DFT results

rhombohedral GaScO3 (R3) / MACE-MPA-0 (machine-learned potential) / elastic modulus C44: 49.96 GPa / polycrystalline Poisson's ratio ν (Hill average): 0.282 / polycrystalline longitudinal sound velocity: 7.087 km s⁻¹ / vt (polycrystal): 3.905 km s⁻¹ / elastic Debye temperature θD: 575.1 K
rhombohedral ordered Sn1.5Ge1.5N4 (R3) / vdW-DF-C09 (remark: doubtful) / harmonic mean of the directional hole effective masses: 1.526 m₀
hexagonal GeSb2Te4 (R-3m) / DFT (PBEsol) / ΔHf: -0.02 eV per atom; vs measured: formation enthalpy -79.14 kJ/mol (layered tetradymite-like, 298 K, silver-saturated, extrapolated from 455-505 K, EMF of galvanic cells)
MgAl (R-3m) / PET-MAD-S 1.6 (machine-learned potential) / V/N: 18.8 A^3/atom
tetragonal ordered Ge0.25Si0.75 (P-4m2) / r2SCAN meta-GGA / lowest optical phonon frequency at Γ (imaginary shown as negative): 133.8 cm⁻¹
monoclinic InGaAl2N4 (Pm) / r2SCAN meta-GGA (remark: without LO-TO splitting) / maximum zone-center phonon frequency (no LO-TO splitting): 739 cm⁻¹
orthorhombic BaCaMg2Zn2 (Amm2) / DFT (PBE) / unit-cell parameter a: 9.705 Å / lattice parameter b: 6.236 Å / unit-cell parameter c: 10.54 Å / D_calc: 3.716 g/cm³ / mean NN distance: 3.080 Å / shortest Mg–neighbor distance in the first coordination shell: 2.885 Å
rhombohedral SbScSe2Te (R3m) / PBE+D3(BJ) / harmonic mean of the directional hole effective masses: 0.501 m₀
trigonal CaH12O6Br2 (P321), uniaxial [0001] strain of -1% / LAK / V/N: 10.5 A^3/atom; vs measured: unstrained CaH12O6Br2 (P321): volume 11.04 Å³/atom (diffraction)
hexagonal AgCl (P63mc) / PET-OMat-S (machine-learned potential) / elastic modulus C44: 4.28 GPa
trigonal HfSeS (P-3m1), (0001) plane strained biaxially by -1.5% / PET-MAD-S 1.6+D3(BJ) (machine-learned potential) / E_strain: 5.067 meV atom⁻¹ / avg. in-plane stress (+ = tension): -2.344 GPa
In4AsN3 (P-43m), -0.75% uniaxial strain along [001] / DFT (PBE) / E_strain: 0.210 meV atom⁻¹ / uniaxial stress (+ tensile, − compressive): -0.458 GPa